When BaCu2O2 (I41/amd) is measured, a = 5.722, c = 10.064 Å (diffraction).
Q: What does r2SCAN give for BaCu2O2 (space group I41/amd)?
A: The lattice constant a is 5.731 Å and the lattice constant c is 10.03 Å.

Q: What does HSE06 give for Zn-site Sn in ZnTe (space group P6422) (1 of 12 replaced)?
A: The lattice constant a is 4.322 Å, the lattice constant c is 9.940 Å and the change in volume per atom is 2.881 %.

Q: What does r2SCAN give for N-site C (next to 6 Hf) in Hf2ZrTiN4 (space group P3m1) (1 of 16 replaced)?
A: The lattice constant a is 3.114 Å, the lattice constant c is 10.75 Å, the mean distance from the doped site to its 6 nearest neighbours is 2.251 Å and the change in volume per atom is 0.492 %.

Task: estimate the r2SCAN result for NbCoAl5 (space group P4/mmm).
Answer: lattice constant a 4.036 Å and lattice constant c 6.528 Å